First-principles data

* Hf5Sn3 in P63/mcm: r2SCAN mean atomic volume 21.8 Å³ per atom [experiment: volume = 22.19 Å³/atom (diffraction)]
* ScMnCo in Cmcm: r2SCAN mean atomic volume 15.2 Å³ per atom
* C17OTc36 in P-6m2, NM calculation: r2SCAN mean atomic volume 11.3 Å³ per atom
* Al19S20Te10V in P1: r2SCAN+rVV10 mean atomic volume 25.2 Å³ per atom